Computed values

M11 run on ordered Ge0.125Si0.875 (space group I-42m, No. 121) finished: calculated electronic band gap = 5.00 eV
HSE06 run on Ag2CdSiSTe3 (space group Cm, No. 8) finished: calculated electronic band gap = 1.13 eV
r²SCAN run on Sn3SSe5 (space group P3m1, No. 156), at 2 GPa finished: calculated electronic band gap = 0.82 eV [expt.: Sn3SSe5 (alloy, P-3m1) at ambient pressure: optical gap = 1.41 eV (300 K, piezoreflectance)]
HSE06 run on Ge5Si7 (space group P3m1, No. 156), on the lattice of Sn5Si7 finished: calculated electronic band gap = 0.39 eV
HSE06 run on ordered ZnSnAs1.5Sb0.5 (space group C2, No. 5), -2.4% biaxial strain in the (001) plane finished: calculated electronic band gap = 0.54 eV
TASK run on BaMgAsF (space group P4/nmm, No. 129), on the lattice of BaMgPF finished: calculated electronic band gap = 2.65 eV
PBE0 run on MgSn2S2Se (space group I4/mmm, No. 139), on the lattice of MgPb2S2Se finished: calculated electronic band gap = 1.76 eV
HSE06 run on SrRuP (space group P4/nmm), -0.8% biaxial strain in the (001) plane finished: calculated electronic band gap = 0.00 eV
rSCAN run on Mg3HgTe4 (space group P-43m), at 6 GPa finished: calculated electronic band gap = 1.84 eV
WC run on BaAuMg2Si (space group I4mm, No. 107), on the lattice of BaAuIn2Si finished: calculated electronic band gap = 0.00 eV
HSE06 run on V2CSn MAX phase (space group P6_3/mmc, No. 194) finished: calculated electronic band gap = 0.00 eV
AM05 run on BaBiO2I (space group I4mm, No. 107) finished: calculated electronic band gap = 1.98 eV
HSE06 run on MgSn3O4 (space group Pmm2, No. 25) finished: calculated electronic band gap = 0.86 eV
r²SCAN run on NaSrP (space group P4/nmm) finished: calculated electronic band gap = 0.70 eV
HSE06 run on Ti6Ga2N (space group P-3m1, No. 164) finished: calculated electronic band gap = 0.00 eV
WC run on BeCdSe2 (space group Cm, No. 8), at 1.5 GPa finished: calculated electronic band gap = 1.41 eV
HSE06 run on scheelite-type lutetium orthoarsenate finished: calculated electronic band gap = 5.93 eV
LDA run on RbNa2SbO4 (space group I-42m, No. 121), +1% biaxial strain in the (001) plane finished: calculated electronic band gap = 2.60 eV
DD-PBE0 run on BeCdO2 (space group I-42d), +2% uniaxial strain along [100] finished: calculated electronic band gap = 3.22 eV
MGGAC run on ordered Sr0.5Ca0.5Sc2O4 (space group F-43m, No. 216) finished: calculated electronic band gap = 4.51 eV
HSE06 run on wurtzite magnesium selenide finished: calculated electronic band gap = 3.61 eV [expt.: MgSe (zinc blende, F-43m): band gap = 4.05 eV (300 K)]
HSE06 run on Na3Ag3Sb2 (space group R-3m, No. 166), -1% uniaxial strain along [0001] finished: calculated electronic band gap = 0.76 eV
r²SCAN run on Li2PtGa (space group F-43m, No. 216) finished: calculated electronic band gap = 0.00 eV
HSE06+D3(BJ) run on Ac3H3I2ClBr3 (space group Cm, No. 8) finished: calculated electronic band gap = 4.89 eV
PBE0@PBE run on CaZnO2 (space group P4/mmm, No. 123) finished: calculated electronic band gap = 3.11 eV
r²SCAN run on MgCdSe2 (space group P-4m2) finished: calculated electronic band gap = 1.94 eV
rev-vdW-DF2 run on cadmium(II) telluride (space group P4_2/mnm, No. 136) finished: calculated electronic band gap = 0.56 eV [expt.: CdTe (zincblende, F-43m): band gap = 1.43 eV (298 K)]
HISS run on hexagonal La2O3 (space group P-3m1) finished: calculated electronic band gap = 5.93 eV [expt.: band gap = 5.5 eV]
r²SCAN run on BaBS3 (space group P1, No. 1) finished: calculated electronic band gap = 2.01 eV
HSE06 run on PtRhCu2 (space group Cmmm, No. 65) finished: calculated electronic band gap = 0.00 eV
HSE06 run on Al4PAs2Sb (space group R3m) finished: calculated electronic band gap = 1.07 eV
HSE06 run on ZrPt2SSe5 (space group Cm) finished: calculated electronic band gap = 1.05 eV